DFT results

Calculations on TiSiC₂ (R3m, No. 160) with r2SCAN yield a calculated E_gap of 1.56 eV.
With HSE06@PBE, we obtain for GaAl₂Sb₃ (I4̄m2, No. 119) a calculated E_gap of 1.31 eV.
As measured, unstrained LiF (Fm-3m) has a band gap of 14.2 eV. Calculations on LiF (Fm3̄m, No. 225) (+0.5% axial strain in the [001] direction) with GW (G₀W₀@PBE) yield a calculated E_gap of 13.49 eV.
With GW (G₀W₀@PBE), we obtain for ScAlN₂ (P3m1, No. 156) (under biaxial strain of +2.4% in the (0001) plane) a calculated E_gap of 3.82 eV.
With WC, we obtain for TiSi2C3 (P3m1) a calculated E_gap of 1.24 eV.
As measured, ScPd (Pm-3m) has a band gap of 0 eV (CsCl type, a metal, no gap). With LDA, we obtain for B2 ScPd a calculated E_gap of 0.00 eV.
With PBEsol, we obtain for CsRbPdC₂ (P3m1, No. 156) a calculated E_gap of 1.62 eV.
In experiments on PbSe (Fm-3m), the band gap is 0.26 eV (rocksalt, direct). With GW (G₀W₀@PBE), we obtain for rock-salt PbSe (Fm-3m) a calculated E_gap of 0.56 eV.
Calculations on rock-salt LiH with HSE06@PBE yield a calculated E_gap of 4.01 eV.
Experiment gives Ti2AlN (P63/mmc) a band gap of 0 eV (MAX phase, a metal, no gap). Calculations on Ti2AlN (P63/mmc) with BLYP yield a calculated E_gap of 0.00 eV.
With revPBE, we obtain for L12 TaCo₃ (+1% axial strain in the [001] direction) a calculated E_gap of 0.00 eV.
Calculations on NbTaC₂ (P4/nmm, No. 129) with LDA yield a calculated E_gap of 0.00 eV.
In experiments on Cu2O (Pn-3m) at ambient pressure, the band gap is 2.1 eV (298 K). Calculations on cuprite (Cu₂O) (16 GPa) with PBEsol yield a calculated E_gap of 0.75 eV.
With PBE+rVV10L, we obtain for HfTiWC₂ (R3m, No. 160) a calculated E_gap of 0.00 eV.
Calculations on BaMg₂Sb₂ (P3̄m1, No. 164) with GW (G₀W₀@PBEsol) yield a calculated E_gap of 1.41 eV.
Calculations on AlBNAs (R3m) with LDA yield a calculated E_gap of 0.23 eV.
When unstrained MgO (Fm-3m) is measured, the band gap is 7.77 eV (reflectance). Calculations on periclase (MgO) (under biaxial strain of -1.2% in the (001) plane) with HSE06@PBE yield a calculated E_gap of 6.60 eV.
Experiment gives ZnSe (F-43m) a band gap of 2.58 eV (298 K, direct). With HSE03, we obtain for zinc-blende ZnSe (F-43m) a calculated E_gap of 2.32 eV.
In experiments on CuGaO2 (R-3m) at ambient pressure, the band gap is 2.55 eV (powder, optical absorption). Calculations on delafossite CuGaO₂ (R3̄m, No. 166) (20 GPa) with HSEsol yield a calculated E_gap of 2.91 eV.
With TPSS, we obtain for InBPSb (R3m, No. 160) (under biaxial strain of +3% in the (0001) plane) a calculated E_gap of 0.35 eV.
With PBEsol, we obtain for ZrPdSi (F-43m) a calculated E_gap of 0.79 eV.
When Si0.5Ge0.5 (alloy, amorphous) is measured, the optical gap is 1.45 eV (film, hydrogenated a-Si,Ge:H, about 50 at.% Ge, glow discharge, Tauc plot). With GFN1-xTB (tight binding), we obtain for SiGe (P3̄m1, No. 164) (+3% (0001) biaxial strain, out-of-plane dimension fixed) a calculated E_gap of 0.00 eV.
Calculations on NbCu (P6₃/mmc, No. 194) with r²SCAN+SOC yield a calculated E_gap of 0.00 eV.
With r²SCAN+D3(BJ)-ATM, we obtain for D022 VAl₃ (+4.5% axial strain in the [110] direction) a calculated E_gap of 0.00 eV.